r2SCAN+D4 gives the (100) surface of GeSeS (P-1) a VBM depth below vacuum of 6.2 eV.
r2SCAN+U predicts that V3As2O9 (P4bm) has a volume per atom of 13 A^3/atom.
HSE06 predicts that Ta2O5 (I-4) has a volume per atom of 14 A^3/atom. Experimentally, Ta2O5 (Pmmm) has a volume of 12.73 Å³/atom (diffraction).
r2SCAN+U gives Sc3TaMo4O20 (P-1) a density of 3.81 g/cm³ and an E_hull (compound itself excluded from the hull) of 153 meV per atom.
r²SCAN gives OsIr3Al5 (I4mm) a shear modulus μ of 98 GPa and a Young modulus of 258 GPa.
r2SCAN+rVV10 predicts that a (102)-oriented Co2GeSe surface (Pmc21) has a surface energy per unit area of 1.2 J m⁻².
r²SCAN gives V10Cd3C5 (P-3m1) a density of 6.76 g/cm³, a cohesive energy of the solid of 5.32 eV atom⁻¹ and a Fermi-level density of states of 0.487 per eV per atom.
r2SCAN+rVV10 predicts that Zr3Tl2B4 (P-3m1) has a volume per atom of 15 A^3/atom.